First-principles data

Formula	Space group	System	Method	Electron-phonon coupling constant	lab value
Nb4As3N	P63/mmc	spin-orbit: if heavy	linear response in r2SCAN	0.47	-
TiNb2C3	P-3m1	-	linear response in r2SCAN	0.72	-
monoclinic CaC	C2/c	-	linear response in r2SCAN	0.14	-
Ti4MoAl	Cmmm	-	linear response in r2SCAN	0.49	-
hexagonal KLiC$_{12}$	P6/mmm	spin-orbit: if heavy	linear response in r2SCAN	0.56	-
LaPdSi3	I4mm	-	linear response in PBEsol	0.39	electron–phonon coupling constant 0.51 (polycrystal, by McMillan's formula, from Tc and Debye temperature)
hexagonal Ru$_2$B	P6$_3$/mmc	spin-orbit: if heavy	linear response in r2SCAN	0.22	-
Zr4Zn2O	C2/m	-	linear response in r2SCAN	0.81	-
hexagonal ScMoC$_2$	P6$_3$/mmc	-	linear response in PBEsol	1.81	-
rhombohedral Ti$_6$NbCN$_6$	R3m	spin-orbit: if heavy	linear response in r2SCAN	0.86	-
hexagonal NbTcSi	P$\bar{6}$2m	-	linear response in PBEsol	0.98	-
hexagonal Ti$_5$Si$_3$	P6$_3$/mcm	spin-orbit: if heavy	linear response in r2SCAN	0.26	-